Computed values

With PET-MAD-S 1.6 (machine-learned potential), we obtain for Y₃Ag₃Pb₂Si (P6̄2m, No. 189) an average volume per atom of 23.0 Å³ per atom.
With r2SCAN, we obtain for β-Si3N4 (P63/m) (remark: doubtful: it includes the strain energy of another functional's geometry) a ΔEf of -1.33 eV per atom. Experimentally, it has a formation enthalpy of -828 kJ/mol (powder, 298.15 K, fluorine combustion calorimetry).